Computed values

Cu3In2GaO6 (space group P-3m1); PBEsol; enthalpy of formation: -1.22 eV/atom
ordered TiSi0.75Ge0.25 (space group P2/m), at 5 GPa; PBEsol; V/N: 14.0 Å^3/atom
cesium thallium iron fluoride Cs2TlFeF6 (space group Fm-3m); PBE+U; net magnetic moment μ: 0.00 μB/atom
gamma-MgH2, +2% biaxial strain in the (001) plane; SevenNet-l3i5 (machine-learned potential); V/N: 10.3 Å^3/atom [lab value: unstrained MgH2 (P42/mnm): volume 10.27 Å³/atom (diffraction)]